{"compound": "HfRuIrIn", "space_group": "F-43m, cubic", "method": "r²SCAN", "density [g/cm³]": 14.65, "mean distance to the nearest neighbour [Å]": 2.785, "lattice constant a [Å]": 6.431, "mean distance from the In site to its 8 nearest neighbours [Å]": 2.785}
{"compound": "CsK2BiF6", "space_group": "R3, rhombohedral", "method": "r²SCAN", "density [g/cm³]": 4.174, "mean distance to the nearest neighbour [Å]": 2.413, "lattice constant a [Å]": 6.628, "lattice constant c [Å]": 16.75, "mean distance from K to its 6 nearest neighbours [Å]": 2.667}
{"compound": "MoRh2Al", "space_group": "P4/mmm, tetragonal", "method": "r²SCAN", "density [g/cm³]": 9.836, "mean distance to the nearest neighbour [Å]": 2.605, "lattice constant a [Å]": 2.825, "lattice constant c [Å]": 6.956, "mean distance from the Rh site to its 14 nearest neighbours [Å]": 2.818}
{"compound": "Ba3GaO4F", "space_group": "I4/mcm, tetragonal", "method": "HSE06", "density [g/cm³]": 6.122, "mean distance to the nearest neighbour [Å]": 2.242, "lattice constant a [Å]": 7.228, "lattice constant c [Å]": 11.73, "mean distance from the Ga site to its 4 nearest neighbours [Å]": 1.867}
{"compound": "Ge2TiCl8", "space_group": "C2/m, monoclinic", "method": "r²SCAN+rVV10", "density [g/cm³]": 2.797, "mean distance to the nearest neighbour [Å]": 2.356, "lattice constant a [Å]": 11.52, "lattice constant b [Å]": 8.484, "lattice constant c [Å]": 7.811, "β of the conventional cell [°]": 132.2}
{"compound": "LiTiRhPb", "space_group": "F-43m, cubic", "system": "+1% uniaxial strain along [001]", "method": "r²SCAN", "density [g/cm³]": 9.417, "mean distance to the nearest neighbour [Å]": 2.755, "shortest distance from Ti to its first shell of neighbours [Å]": 2.755, "longest distance from Ti to its first shell of neighbours [Å]": 2.755, "mean transverse strain [%]": -0.387}
{"compound": "zinc-blende BP", "space_group": "F-43m", "system": "-3% biaxial strain in the (110) plane", "method": "r²SCAN", "density [g/cm³]": 3.143, "mean distance to the nearest neighbour [Å]": 1.913, "shortest distance from P to its first shell of neighbours [Å]": 1.913, "longest distance from P to its first shell of neighbours [Å]": 1.944, "strain normal to the (110) plane [%]": 0.812, "experiment": "unstrained BP (sphalerite, F-43m): density 2.9 g/cm³ (low-temperature form)"}
{"compound": "LaYSc2Au4Si4", "space_group": "C2/m, monoclinic", "method": "r²SCAN", "density [g/cm³]": 8.415, "mean distance to the nearest neighbour [Å]": 2.650, "lattice constant a [Å]": 16.98, "lattice constant b [Å]": 4.261, "lattice constant c [Å]": 7.364, "β of the conventional cell [°]": 115.6}
{"compound": "NaAcSeTe", "space_group": "R3m, rhombohedral", "method": "r²SCAN", "density [g/cm³]": 5.607, "mean distance to the nearest neighbour [Å]": 3.182, "lattice constant a [Å]": 4.642, "lattice constant c [Å]": 21.74, "mean distance from the Na site to its 6 nearest neighbours [Å]": 3.246}
{"compound": "PbGe3", "space_group": "R-3m, rhombohedral", "method": "r²SCAN", "density [g/cm³]": 6.478, "mean distance to the nearest neighbour [Å]": 2.513, "lattice constant a [Å]": 4.239, "lattice constant c [Å]": 42.01, "mean distance from the Pb site to its 4 nearest neighbours [Å]": 2.745}
{"compound": "YSc2GaN4", "space_group": "Pm, monoclinic", "method": "HSE06", "density [g/cm³]": 4.562, "mean distance to the nearest neighbour [Å]": 2.053, "lattice constant a [Å]": 4.826, "lattice constant b [Å]": 3.586, "lattice constant c [Å]": 6.405, "β of the conventional cell [°]": 90.11}
{"compound": "PtAu2Al", "space_group": "I-4m2, tetragonal", "method": "PBEsol", "density [g/cm³]": 16.28, "mean distance to the nearest neighbour [Å]": 2.793, "lattice constant a [Å]": 3.950, "lattice constant c [Å]": 8.052, "mean distance from the Au site to its 12 nearest neighbours [Å]": 2.811}
{"compound": "Sc2IrCu", "space_group": "Fm-3m", "system": "+1.6% biaxial strain in the (110) plane", "method": "r²SCAN", "density [g/cm³]": 8.444, "mean distance to the nearest neighbour [Å]": 2.775, "shortest distance from Sc to its first shell of neighbours [Å]": 2.773, "longest distance from Sc to its first shell of neighbours [Å]": 2.838, "strain normal to the (110) plane [%]": -1.534}
{"compound": "Ag2AuCu5", "space_group": "Cmmm", "method": "r²SCAN", "density [g/cm³]": 11.03, "mean distance to the nearest neighbour [Å]": 2.636, "lattice constant a [Å]": 7.473, "lattice constant b [Å]": 7.709, "lattice constant c [Å]": 3.818, "mean distance from Au to its 12 nearest neighbours [Å]": 2.715}
{"compound": "HfFeNiSi2", "space_group": "I-4m2, tetragonal", "method": "r²SCAN", "density [g/cm³]": 8.747, "mean distance to the nearest neighbour [Å]": 2.362, "lattice constant a [Å]": 3.711, "lattice constant c [Å]": 9.626, "mean distance from the Hf site to its 16 nearest neighbours [Å]": 2.954}
{"compound": "Hg2Cd2Se3Te", "space_group": "P-4m2, tetragonal", "method": "r²SCAN", "density [g/cm³]": 6.714, "mean distance to the nearest neighbour [Å]": 2.693, "lattice constant a [Å]": 4.436, "lattice constant c [Å]": 12.45, "mean distance from the Cd site to its 4 nearest neighbours [Å]": 2.667}
{"compound": "Sc3Al", "space_group": "Pm-3m, cubic", "method": "r²SCAN", "density [g/cm³]": 3.100, "mean distance to the nearest neighbour [Å]": 3.130, "lattice constant a [Å]": 4.426, "mean distance from the Al site to its 12 nearest neighbours [Å]": 3.130}
{"compound": "Li6H5F", "space_group": "C2/m, monoclinic", "method": "PBEsol", "density [g/cm³]": 1.143, "mean distance to the nearest neighbour [Å]": 1.987, "lattice constant a [Å]": 4.889, "lattice constant b [Å]": 8.466, "lattice constant c [Å]": 4.889, "β of the conventional cell [°]": 109.5}
{"compound": "GaInSe2", "space_group": "R3m, rhombohedral", "method": "r²SCAN", "density [g/cm³]": 5.696, "mean distance to the nearest neighbour [Å]": 2.803, "lattice constant a [Å]": 3.987}
{"compound": "LuInAl2O6", "space_group": "P-3m1, trigonal", "method": "HSE06", "density [g/cm³]": 6.594, "mean distance to the nearest neighbour [Å]": 1.928, "lattice constant a [Å]": 3.310, "lattice constant c [Å]": 11.67, "mean distance from the Lu site to its 6 nearest neighbours [Å]": 2.197}
{"compound": "beta-mercury sulfide", "space_group": "F-43m, cubic", "system": "+3% biaxial strain in the (001) plane", "method": "r²SCAN", "density [g/cm³]": 7.346, "mean distance to the nearest neighbour [Å]": 2.579, "shortest distance from Hg to its first shell of neighbours [Å]": 2.579, "longest distance from Hg to its first shell of neighbours [Å]": 2.579, "strain normal to the (001) plane [%]": -4.836, "experiment": "unstrained HgS (cubic, black, F-43m): density 7.73 g/cm³ (293 K)"}
{"compound": "In2Ga2AlP5", "space_group": "Imm2, orthorhombic", "method": "r²SCAN", "density [g/cm³]": 4.092, "mean distance to the nearest neighbour [Å]": 2.401, "lattice constant a [Å]": 3.977, "lattice constant b [Å]": 19.91, "lattice constant c [Å]": 5.646, "mean distance from Ga to its 4 nearest neighbours [Å]": 2.382}
{"compound": "Fe3MnCo2", "space_group": "Cmmm, orthorhombic", "method": "PBEsol", "remark": "doubtful", "density [g/cm³]": 9.119, "mean distance to the nearest neighbour [Å]": 2.425, "lattice constant a [Å]": 3.444, "lattice constant b [Å]": 10.34, "lattice constant c [Å]": 3.479, "mean distance from the Mn site to its 12 nearest neighbours [Å]": 2.441}
{"compound": "La4Zn4Ge2InSn", "space_group": "Imm2, orthorhombic", "method": "PBEsol", "density [g/cm³]": 6.910, "mean distance to the nearest neighbour [Å]": 2.775, "lattice constant a [Å]": 4.389, "lattice constant b [Å]": 17.15, "lattice constant c [Å]": 7.638, "mean distance from Sn to its 3 nearest neighbours [Å]": 2.552}
{"compound": "CsCl-type RhIn", "space_group": "Pm-3m, cubic", "system": "+0.8% biaxial strain in the (110) plane", "method": "r²SCAN", "density [g/cm³]": 10.91, "mean distance to the nearest neighbour [Å]": 2.767, "shortest distance from Rh to its first shell of neighbours [Å]": 2.767, "longest distance from Rh to its first shell of neighbours [Å]": 2.797, "strain normal to the (110) plane [%]": -0.841}
{"compound": "Nb3Rh", "space_group": "Pm-3n", "system": "+1% uniaxial strain along [110]", "method": "r²SCAN", "density [g/cm³]": 9.260, "mean distance to the nearest neighbour [Å]": 2.649, "shortest distance from Nb to its first shell of neighbours [Å]": 2.570, "longest distance from Nb to its first shell of neighbours [Å]": 3.172, "mean transverse strain [%]": -0.327}
{"compound": "K2ZnSe2", "space_group": "Ibam", "method": "HSE06", "density [g/cm³]": 3.349, "mean distance to the nearest neighbour [Å]": 2.837, "lattice constant a [Å]": 6.977, "lattice constant b [Å]": 13.20, "lattice constant c [Å]": 6.492, "mean distance from the Se site to its 2 nearest neighbours [Å]": 2.507, "experiment": "a = 6.928 Å (powder XRD, on the paper's own axes)"}
{"compound": "barium metatantalate (BaTa2O6)", "space_group": "P4/mmm, tetragonal", "method": "r²SCAN", "density [g/cm³]": 7.770, "mean distance to the nearest neighbour [Å]": 2.067, "lattice constant a [Å]": 3.966, "lattice constant c [Å]": 8.086, "mean distance from the Ba site to its 12 nearest neighbours [Å]": 2.796, "experiment": "BaTa2O6 (hexagonal, P6/mmm): density 7.65 g/cm³ (experimental density)"}
{"compound": "SrPd2Ge2", "space_group": "I4/mmm", "method": "r²SCAN", "density [g/cm³]": 7.438, "mean distance to the nearest neighbour [Å]": 2.696, "lattice constant a [Å]": 4.403, "lattice constant c [Å]": 10.27, "mean distance from the Pd site to its 4 nearest neighbours [Å]": 2.524, "experiment": "a = 4.409, c = 10.127 Å (X-ray diffraction)"}
{"compound": "PNbO4", "space_group": "I41/a", "method": "r²SCAN", "density [g/cm³]": 5.375, "mean distance to the nearest neighbour [Å]": 1.660, "lattice constant a [Å]": 4.766, "lattice constant c [Å]": 10.22, "mean distance from the P site to its 8 nearest neighbours [Å]": 2.158}
{"compound": "Nb3TiRh2", "space_group": "P4mm", "method": "r²SCAN", "density [g/cm³]": 8.998, "mean distance to the nearest neighbour [Å]": 2.723, "lattice constant a [Å]": 2.906, "lattice constant c [Å]": 11.64, "mean distance from the Nb site to its first shell of neighbours [Å]": 2.988}
{"compound": "Ga3Al5As4Bi4", "space_group": "R3m, rhombohedral", "method": "r²SCAN", "density [g/cm³]": 5.621, "mean distance to the nearest neighbour [Å]": 2.556, "lattice constant a [Å]": 4.255, "lattice constant c [Å]": 83.65, "mean distance from the Bi site to its 4 nearest neighbours [Å]": 2.689}